First-principles data

formula, symmetry, system, functional, remark, result, measured
Zn2AgZr3, P4/mmm, -0.8% biaxial strain in the (001) plane, r²SCAN+rVV10, -, electronic density of states near the Fermi level (within about 0.2 eV) 0.568 states/eV per atom; strain energy 0.456 meV atom⁻¹; mean in-plane normal stress in the tension-positive convention -0.547 GPa, -
Cu2MgSiSeTe3, Cm, +2.25% biaxial strain in the (001) plane, DFT-r2SCAN, -, wavenumber of the lowest-lying optical phonon at the Brillouin zone centre (negative if imaginary) 53.04 cm⁻¹, -
PbTi5, Cmmm, -, DFT-r2SCAN, -, formation energy per atom -0.09 eV per atom, -
SO2, Aea2, at 3 GPa, r²SCAN+D4, -, volume 14.5 Å³/atom, "SO2 (Aea2) at ambient pressure: volume = 18.45 Å³/atom (143 K, diffraction)"
Al6Ag2Fe3Mn, I4mm, -, PET-OMat-S (machine-learned potential), -, bulk elastic modulus 118 GPa, -
PdCu4, I4/m, -, PET-OMat-S (machine-learned potential), without LO-TO splitting, ω_max(Γ) 218 cm⁻¹, -
Sc4SrBa2O9, R-3m, -, DFT-HSE06, -, maximum phonon frequency at Γ (simulation cell) 754.8 cm⁻¹, -
HfCrAs2, P-3m1, +1% biaxial strain in the (0001) plane, DFT-PBEsol, -, magnetic moment 0.00 μB/atom, -
Na4H2O2BrCl, Pm, -, MN12-SX, -, computed energy gap 4.77 eV, -
LaSc2H3At6, Cm, on the lattice of LaSc2F3At6, HSE06+D3(BJ), without LO-TO splitting, ω_max(Γ) 940 cm⁻¹, -
Al3InSb2As2, Amm2, -, HISS, -, electron band mass 0.16 mₑ, -
GaCu2Rh, P4/mmm, -, DFT-r2SCAN, -, wavenumber of the lowest-lying optical phonon at the Brillouin zone centre (negative if imaginary) 144.1 cm⁻¹, -
Sn2YMg, I4/mmm, -, DFT-PBEsol, -, bulk elastic modulus 61 GPa, -
Cu2Ga3, P-3m1, -, DFT-PBEsol, without LO-TO splitting, ω_max(Γ) 232 cm⁻¹, -
Bi4CaSr3K2Rb2, Fmm2, -, MACE-MPA-0+D3(BJ) (machine-learned potential), -, bulk elastic modulus 18 GPa, -
Li2CdBr4, P-42m, -, DFT-PBEsol, -, ε(0) 5.6, -